- Ga₂AlAs₂Sb in I4̄m2: optB88-vdW volume 26.1 Å³ per atom
- ZrIn in P4/nmm: LDA volume 21.8 Å³ per atom
- orthorhombic SiS2 in Ibam, +1.2% biaxial strain in the (100) plane: LDA volume 22.9 Å³ per atom; vs experiment: unstrained SiS2 (Ibam): volume = 24.65 Å³/atom (diffraction)
- AlB2-type TiB2 in P6/mmm, +1% biaxial strain in the (0001) plane: GGA-PBEsol volume 8.5 Å³ per atom; vs experiment: unstrained TiB2 (P6/mmm): volume = 8.55 Å³/atom (diffraction)
- rock-salt TaC in Fm-3m, at 6 GPa: LDA volume 10.6 Å³ per atom; vs experiment: TaC (Fm-3m) at ambient pressure: volume = 11.04 Å³/atom (diffraction)
- FeB-type TiSi in Pnma: GGA-PBEsol volume 14.5 Å³ per atom
- 2H-SiC in P63mc: GFN1-xTB (tight binding) volume 11.3 Å³ per atom; vs experiment: volume = 10.34 Å³/atom (diffraction)
- cubic CdTe: bond-order (force field) volume 34.1 Å³ per atom; vs experiment: volume = 34.01 Å³/atom (diffraction)
- cubic BP, [111] axis strained uniaxially by +1%: GFN1-xTB (tight binding) volume 12.1 Å³ per atom; vs experiment: unstrained BP (F-43m): volume = 11.68 Å³/atom (diffraction)
- AgBiS₂ in R3̄m: GGA-PBEsol volume 21.2 Å³ per atom; vs experiment: AgBiS2 (P-3m1): volume = 22.79 Å³/atom (diffraction)
- antifluorite Mg₂Ge in Fm3̄m: PET-OMAD-S (machine-learned potential) volume 21.4 Å³ per atom
- NiAs-type VP: GGA-PBE volume 13.4 Å³ per atom; vs experiment: volume = 13.62 Å³/atom (diffraction)
- WC-type NbN in P6̄m2: r²SCAN volume 10.9 Å³ per atom; vs experiment: volume = 10.44 Å³/atom (diffraction)
- Cu3Au-type HfIr₃, under biaxial strain of +1.2% in the (001) plane: r²SCAN volume 15.5 Å³ per atom; vs experiment: unstrained HfIr3 (Pm-3m): volume = 15.13 Å³/atom (diffraction)
- 1T-SnS₂, under biaxial strain of -1.5% in the (0001) plane: r2SCAN+D3(BJ) volume 22.4 Å³ per atom
- B2 ScAg in Pm3̄m: r²SCAN volume 19.9 Å³ per atom; vs experiment: volume = 19.86 Å³/atom (diffraction)